SCAN gives Sn3SiGe2C2 in P3m1 (remark: doubtful: it includes the strain energy of another functional's geometry) a mixing enthalpy with respect to P3m1 Sn<sub>3</sub>SiGe<sub>4</sub> and P3m1 Sn<sub>3</sub>SiC<sub>4</sub> of 82.39 meV/atom. GGA-PBEsol gives a (100) slab of NiPt<sub>2</sub>Te<sub>3</sub> (approximately 8 Å thick, indexed in the unit cell of the ordered structure) a unit-cell edge length a of 3.934 angstrom, a b-axis lattice constant of 7.887 angstrom, an average nearest-neighbor distance of 2.508 angstrom and a vertical distance between the top and bottom atoms of 6.022 angstrom. PET-MAD-S 1.6 (machine-learned potential) predicts that Ti4MoN5 in C2/m has a volume per atom of 9.6 A^3/atom. GGA-PBE gives HfNbN2 in P-6m2 a C33 of 577.1 GPa, a C44 of 132.8 GPa and a VRH Poisson's ratio of 0.260. GLLB-SC predicts that the (11-20) surface of ordered InP<sub>0.5</sub>As<sub>0.5</sub> in P3m1 (4.2 Å thick film) has a calculated direct gap E<sub>g</sub>,dir of 3.224 eV. GGA-PBE predicts that gaspéite (NiCO<sub>3</sub>) has a maximum local spin moment of 1.555 μB. As measured, it has an ordered moment of 1.9 μB (for Ni, at 4.5 K, by neutron diffraction, on a powder). GGA-PBEsol predicts that the (11-20) surface of W<sub>2</sub>TiCN<sub>2</sub> in P-6m2 (4.3 Å thick film) has a surface energy per unit area of 3.62 J/m^2. PBE+D3(BJ) gives a sheet of MoTe4Br in P-1 (2 layers) a conduction-band effective mass of 0.39 m_0.